DFT results

In10P8SbAs (Pm)
functional: GFN1-xTB (tight binding)
V/N: 27.4 Å³/atom

monoclinic Tl2ZnZrS4 (C2/m), (001) biaxial strain, ε = +2%
functional: PET-MAD-S 1.6 (machine-learned potential)
V/N: 23.8 Å³/atom

tetragonal Pb2CuCdO4 (P4/mmm)
functional: PBE
V/N: 17.2 Å³/atom

WO3 (P4/nmm)
functional: r2SCAN
V/N: 14.0 Å³/atom
experiment: volume = 13.83 Å³/atom (diffraction)

zinc-blende BP (F-43m)
functional: LAK
V/N: 11.8 Å³/atom
experiment: volume = 11.77 Å³/atom (diffraction)

trigonal BaAg2S2 (P-3m1), (10-10) biaxial strain, ε = +3%
functional: PBEsol
V/N: 23.8 Å³/atom
experiment: unstrained BaAg2S2 (P-3m1): volume = 23.97 Å³/atom (diffraction)

V4AlSiC2 (Pm), at 20 GPa
functional: PBEsol
V/N: 10.5 Å³/atom

nickel (Ni), ↑↓↑↓ spin stacking of (111) planes
functional: PBEsol
V/N: 10.3 Å³/atom
experiment: Ni (Fm-3m): volume = 10.94 Å³/atom (diffraction)

Ge2Si (P3m1), +2% uniaxial strain along [11-20]
functional: PBEsol
V/N: 22.2 Å³/atom

Ba2ZrTiO6 (P4/mmm), +2% uniaxial strain along [001]
functional: PBEsol
V/N: 13.8 Å³/atom

CsPbIClBr (Pmmm)
functional: MACE-MPA-0 (machine-learned potential)
V/N: 44.6 Å³/atom

monoclinic GeSn2N4 (P21/m), -1% [001] uniaxial strain
functional: MACE-MPA-0 (machine-learned potential)
V/N: 15.5 Å³/atom

hexagonal Ga2SeS (P-6m2), pressure: 1 GPa
functional: SevenNet-0+D3(BJ) (machine-learned potential)
V/N: 22.4 Å³/atom

hexagonal YRu3Si2 (P6/mmm), (11-20) biaxial strain, ε = -1.5%
functional: LDA
V/N: 15.3 Å³/atom

NiAgCu2In2 (P-6m2), at 3 GPa
functional: SevenNet-0 (machine-learned potential)
V/N: 15.7 Å³/atom

rocksalt rubidium hydride, (001) biaxial strain, ε = +0.75%
functional: PET-MAD-S 1.6 (machine-learned potential)
V/N: 27.1 Å³/atom
experiment: unstrained RbH (Fm-3m): volume = 27.50 Å³/atom (diffraction)

trigonal VHfTaC3 (P-3m1), P-3m1 ordered phase, 17% dissimilar pairs
functional: PET-OMAD-S (machine-learned potential)
V/N: 10.6 Å³/atom

trigonal Ge2BiSbTe5 (P3m1)
functional: rev-vdW-DF2
V/N: 30.7 Å³/atom

rutile nickel difluoride (P42/mnm), (001) biaxial strain, ε = +2%
functional: CHGNet 0.3.0 (machine-learned potential)
V/N: 11.8 Å³/atom
experiment: unstrained NiF2 (P42/mnm): volume = 11.11 Å³/atom (diffraction)

orthorhombic Ga4AlP5 (Imm2)
functional: GFN1-xTB (tight binding)
V/N: 22.3 Å³/atom

trigonal InGa2As3 (P3m1)
functional: GFN1-xTB (tight binding)
V/N: 24.6 Å³/atom

Cd2SeTe (R3m)
functional: Stillinger-Weber (force field)
V/N: 30.7 Å³/atom

triclinic Rb4SnO4 (P-1), +1% [100] uniaxial strain
functional: PBE
V/N: 23.8 Å³/atom
experiment: unstrained Rb4SnO4 (P-1): volume = 22.45 Å³/atom (293 K, diffraction)

YScFe4 (F-43m), -1.5% biaxial strain in the (001) plane
functional: PBEsol
V/N: 14.0 Å³/atom

WAsI (P-6m2), at 2 GPa
functional: PBE+D3(BJ)
V/N: 20.2 Å³/atom

tetragonal ZrMoN2 (P4/mmm)
functional: LDA
V/N: 10.6 Å³/atom

monoclinic Mg4SSe3 (Pm), -2.4% [001] uniaxial strain
functional: vdW-DF-cx
V/N: 25.9 Å³/atom

IrCoGe2 (P21)
functional: MACE-MPA-0 (machine-learned potential)
V/N: 13.9 Å³/atom

Ga4Sb3As (P-43m)
functional: PBEsol
V/N: 27.1 Å³/atom

trigonal magnesium germanium nitride (MgGeN2) (P3m1)
functional: LDA
V/N: 11.6 Å³/atom

monoclinic GeSi3O8 (C2), (100) biaxial strain, ε = -1%
functional: PET-OMat-S+D3(BJ) (machine-learned potential)
V/N: 13.7 Å³/atom

γ-Ca2SiO4 (Pnma), -3% biaxial strain in the (001) plane
functional: r2SCAN
V/N: 13.3 Å³/atom
experiment: unstrained Ca2SiO4 (Pnma): volume = 13.72 Å³/atom (diffraction)